Calculated properties

formula  symmetry  theory  result  experiment
orthorhombic ordered Mg0.4Cd0.6S0.2Se0.8  Imm2, #44  PET-MAD-S 1.6+D3(BJ) (machine-learned potential)  shear modulus (Hill average) 15.97 GPa; Young's modulus (Hill average) 43.48 GPa; Poisson's ratio (Hill average) 0.362; longitudinal speed of sound in a polycrystal 4.011 km/s; transverse speed of sound in a polycrystal 1.867 km/s; elastic Debye temperature 209.7 K  -
Ga2Al4As3Sb3  P3m1  DFT (r2SCAN)  shear modulus (Hill average) 37.10 GPa; Young's modulus (Hill average) 92.79 GPa; elastic constant C11 115.5 GPa; elastic constant C12 36.03 GPa; elastic constant C13 31.05 GPa  -
La5Cd2Sn  I4/mcm  PET-OMat-S (machine-learned potential)  shear modulus (Hill average) 16.93 GPa; Young's modulus (Hill average) 44.18 GPa; elastic constant C11 58.18 GPa; elastic constant C12 23.97 GPa; elastic constant C13 30.93 GPa; elastic constant C33 50.82 GPa  -
Mo3PtB4  Pmmm  PET-OMat-S (machine-learned potential)  shear modulus (Hill average) 116.9 GPa; Young's modulus (Hill average) 307.2 GPa; Poisson's ratio (Hill average) 0.315; longitudinal speed of sound in a polycrystal 6.431 km/s; transverse speed of sound in a polycrystal 3.345 km/s; elastic Debye temperature 509.6 K  -
tetragonal MnFe8Co3Pd4  P4mm, #99  PET-OMat-S (machine-learned potential)  shear modulus (Hill average) 53.27 GPa; Young's modulus (Hill average) 144.7 GPa; elastic constant C11 233.0 GPa; elastic constant C12 107.6 GPa; elastic constant C13 162.0 GPa; elastic constant C33 201.6 GPa  -
fcc silver  -  GFN1-xTB (tight binding)  shear modulus (Hill average) 23.27 GPa; Young's modulus (Hill average) 65.29 GPa; elastic constant C11 131.7 GPa; elastic constant C12 102.5 GPa; elastic constant C44 31.78 GPa; Poisson's ratio (Hill average) 0.403  shear modulus 28 GPa (single crystal), Young's modulus 78 GPa, C11 124 GPa (A1, single crystal, 298 K, adiabatic), C12 89.7 GPa (single crystal, 293 K, isothermal), C44 46 GPa (cubic, single crystal, 298 K), Poisson's ratio 0.37 (polycrystal, 295 K)
CoMn2TiO6  R3  PET-OMat-S (machine-learned potential)  shear modulus (Hill average) 65.10 GPa; Young's modulus (Hill average) 171.3 GPa; elastic constant C11 273.4 GPa; elastic constant C12 125.0 GPa; elastic constant C13 98.08 GPa; elastic constant C33 220.1 GPa  -
Cd3Zn3S2Te4  P3m1  DFT-PBEsol  shear modulus (Hill average) 17.18 GPa; Young's modulus (Hill average) 46.21 GPa; elastic constant C11 70.77 GPa; elastic constant C12 38.79 GPa; elastic constant C13 33.84 GPa; elastic constant C33 94.90 GPa  -